Task: estimate the RPBE result for cubic Rh3Ge7 in Im-3m (compare: mixture).
Answer: volume in RPBE 17.19 Å³ per atom and formation energy in RPBE -0.286 eV per atom

Q: What does RPBE give for K3Bi4Te8 in P-3m1 (compare: mixture)?
A: The volume in RPBE is 39.37 Å³ per atom and the formation energy in RPBE is -0.488 eV per atom.

Task: estimate the RPBE result for orthorhombic CrOBr in Pmmn (compare: mixture).
Answer: volume in RPBE 22.07 Å³ per atom, formation energy in RPBE -1.340 eV per atom and largest moment on an atom in RPBE 2.47 μB
When it is measured, the volume is 17.40 Å³/atom (diffraction).

Q: What does RPBE give for orthorhombic InBaCsTe3 in Cmcm (compare: mixture)?
A: The volume in RPBE is 51.87 Å³ per atom and the formation energy in RPBE is -1.107 eV per atom.